PSc, (001)-oriented slab, approximately 11 Å thick, with Y on the outermost Sc sites; DFT-LDA; WF 4.17 eV
IrPd3 [P-3m1], (10-10) face, 9.4 Å thick; rVV10; WF 5.50 eV
Fe2O3 [R-3c], (0001) face, 8.8 Å thick; PBE+U (remark: doubtful); WF 4.26 eV [experiment: Fe2O3 (α, R-3c): work function = 5.4 eV (single crystal, (0001) face, polished and annealed)]
Ni2Pt, (110)-oriented slab, t_film ≈ 8 Å, surface ∥ parent {100}_cubic; GGA-PBEsol; WF 5.29 eV
RhCuAl4 [I422], (100) surface, 9.0 Å film; GGA-PBE; WF 4.07 eV
tetragonal As2BaFe2, (101) face, 11.4 Å thick; PW91 (remark: doubtful); WF 4.14 eV [experiment: As2BaFe2 (122-type iron arsenide, I4/mmm): work function = 1.8 eV ((001) face, photoemission spectroscopy)]
δ-WN [P-6m2], (11-20) surface, 8.6 Å film; GGA-PBE; WF 4.50 eV [experiment: WN (phase not stated): work function = 5 eV]
Cu3Au-type Pt3Zn, (111) face, 8.9 Å thick; optB88-vdW; WF 5.33 eV
CdAl2, (100) film, about 7 Å thick ({110} on the underlying cubic axes), with Mg for the outermost Cd; GGA-PBEsol; WF 3.68 eV
AlSb, (100)-oriented slab, film thickness ~14 Å; r2SCAN+rVV10; WF 4.17 eV
AuZr2 [I4/mmm], (100) face, 8.3 Å thick; GGA-PBE; WF 3.45 eV
FeB-type TiSi [Pnma], (010) surface, 7.2 Å film; GGA-PBEsol; WF 4.01 eV